DFT results

r2SCAN meta-GGA gives cubic Laves phase EuRh$_2$ a volume of 18.2 Å³/atom. In the lab, it shows a volume of 17.73 Å³/atom (diffraction).
r2SCAN meta-GGA gives Zr5Pt3Cu (P63/mcm) a volume of 18.9 Å³/atom.
DFT (PBE) gives LaNiBe$_3$ (I4mm, no. 107) a density of 5.13 g/cm³, an energy above competing phases of 241 meV/atom, a cohesive energy of 4.04 eV/atom and a states at Fermi level of 0.48 per eV per atom.
r²SCAN+rVV10 predicts that CsGaTe3 (P21/c) has a density of 4.97 g/cm³, an energy above competing phases of 4 meV/atom and a cohesive energy of 2.98 eV/atom.
r²SCAN+rVV10 gives IrOF$_4$ (C222$_1$, no. 20) a density of 6.22 g/cm³ and a cohesive energy of 3.75 eV/atom.
r2SCAN meta-GGA gives Rh$_2$BiSb (Pmn2$_1$, no. 31) a volume of 19.6 Å³/atom.
r2SCAN meta-GGA predicts that Co$_4$NiCu (P$\bar{6}$, no. 174) has a largest atomic moment of 1.99 μB, a magnetisation of 1.45 T, a size of the spin polarisation at Fermi level of 58 % and a lead of parallel spins over the best other order of 120 meV per magnetic atom.
r2SCAN meta-GGA predicts that RbBaGdH6 (Cc) has an energy of formation of -0.54 eV/atom.
r2SCAN meta-GGA gives Li$_3$BAs$_2$Se$_8$ (P1, no. 1) a volume of 24.5 Å³/atom.
PBEsol+U+V (U and V by linear response) gives MgMn$_2$Cl$_6$ (C2/m, no. 12) (element: Mn) a largest moment of an atom by PBEsol+U+V of 4.49 μB.
r²SCAN+rVV10 gives RbKSe (Pnma, no. 62) a net moment of 0.00 μB/atom.
HSE06 hybrid DFT predicts that Ag2Lu2MgTe5 (R3m) has a calculated band gap of 1.64 eV.
r²SCAN+U gives Co2SbO5 (P1) an energy of formation of -1.31 eV/atom.
r²SCAN+rVV10 gives potassium dititanate (C2/m, no. 12) a shear modulus of 35 GPa and a Young's modulus of 89 GPa.
HSE06 hybrid DFT predicts that KVMoF$_6$ (F$\bar{4}$3m, no. 216) has an energy of formation of -2.89 eV/atom.
DFT (PBE) predicts that LiSc$_2$GeSi (Cmmm, no. 65) has a net moment of 0.00 μB/atom.